Computed values

Task: estimate the LDA result for Al2GaP2As in P3m1, trigonal ((0001)-plane biaxial strain: +3%).
Answer: hole conductivity effective mass (directional harmonic mean) 0.243 m0, E_strain 20.58 meV per atom and mean in-plane normal stress in the tension-positive convention 5.084 GPa

Task: estimate the PBE result for ordered Cs0.25K0.75Cl in Pm-3m, cubic.
Answer: bulk modulus K 15 GPa

Q: What does PBEsol give for B3 beryllium telluride ((001)-plane biaxial strain: +1.6%)?
A: The longitudinal sound speed in the polycrystalline material is 4.671 km s⁻¹, the aggregate shear-wave velocity VS is 2.820 km s⁻¹ and the Debye temperature ΘD from the average sound velocity is 329.1 K.

Q: What does PBEsol+D3 give for ZnAl2S4 in Fd-3m?
A: The hole conductivity effective mass (directional harmonic mean) is 0.585 m0.

Task: estimate the PBEsol result for B2 caesium chloride (remark: without LO-TO splitting).
Answer: top zone-centre optical mode 94 cm⁻¹
In experiments on CsCl (Pm-3m), the highest zone-centre phonon is 101 cm⁻¹ (film, far-infrared transmission).

Q: What does WC give for Cu3ZnBe2 in P-3m1, trigonal (remark: doubtful: it includes the strain energy of another functional's geometry)?
A: The ΔE_mix vs. Pm-3m BeCu and Pm-3m ZnCu is 32.71 meV per atom.

Q: What does WC give for Ca2ZnN2 in I4/mmm (at 8 GPa)?
A: The calculated smallest valence-to-conduction band gap at the same k-point is 1.085 eV.
As measured, Ca2ZnN2 (crystalline Ca2ZnN2, I4/mmm) at ambient pressure has a smallest direct gap of 1.9 eV (powder).

Q: What does LDA give for rock salt tantalum(IV) carbide ((001)-plane biaxial strain: +0.8%)?
A: The lowest ω_opt(Γ) (< 0 if imaginary) is 540.1 cm⁻¹.

Q: What does LDA (VWN) give for 2H-stannic sulfide?
A: The effective mass of electrons is 0.36 m0.

Q: What does PBEsol give for hcp yttrium in P63/mmc, hexagonal ((11-20)-plane biaxial strain: -0.75%)?
A: The electronic density of states near the Fermi level (within about 0.2 eV) is 1.920 states/eV per atom, the ⟨vF⟩ is 2.632 10⁵ m/s, the orientationally averaged unscreened plasma frequency is 4.168 eV, the ⟨ρλ⟩ (orientational average) is 9.920 10⁻¹⁶ Ω m², the E_strain is 1.016 meV per atom and the mean in-plane normal stress in the tension-positive convention is -0.672 GPa.

Q: What does PBEsol give for B2 ScMg in Pm-3m, cubic?
A: The electronic density of states near the Fermi level (within about 0.2 eV) is 1.236 states/eV per atom, the ⟨vF⟩ is 3.171 10⁵ m/s, the orientationally averaged unscreened plasma frequency is 4.294 eV and the ⟨ρλ⟩ (orientational average) is 9.898 10⁻¹⁶ Ω m².

Q: What does PET-OMAD-S (machine-learned potential) give for nickel monoboride (NiB) in Cmcm, orthorhombic ((100)-plane biaxial strain: -1.6%)?
A: The E_strain is 4.671 meV per atom and the mean in-plane normal stress in the tension-positive convention is -6.108 GPa.

Q: What does PBE give for wurtzite ZnO in P63mc (at 5 GPa)?
A: The hole conductivity effective mass (directional harmonic mean) is 0.493 m0.
In the lab, ZnO (wurtzite, P63mc) at ambient pressure shows a hole mass of 0.59 m_e (single value).

Task: estimate the PBEsol result for rock salt titanium(III) nitride (uniaxial ε_[110] = -3.6%, ε⊥ = 0) (remark: without LO-TO splitting).
Answer: top zone-centre optical mode 598 cm⁻¹

Q: What does r²SCAN give for calcium carbodiimide (CaCN2) in R-3m, rhombohedral (under biaxial strain of +1.6% in the (0001) plane, other dimensions fixed)?
A: The calculated smallest valence-to-conduction band gap at the same k-point is 4.731 eV.

Task: estimate the PET-OMAD-S (machine-learned potential) result for LuYP2O8 in I-4m2, tetragonal.
Answer: arithmetic mean of the Voigt and Reuss shear moduli 70.88 GPa, Young's modulus E in the Hill approximation 181.3 GPa, highest Γ-point phonon frequency of the simulation cell 1025 cm⁻¹, ΔE_mix vs. I41/amd LuPO4 and I41/amd YPO4 2.185 meV per atom, Hill-averaged Poisson ratio 0.279 and longitudinal sound speed in the polycrystalline material 6.589 km s⁻¹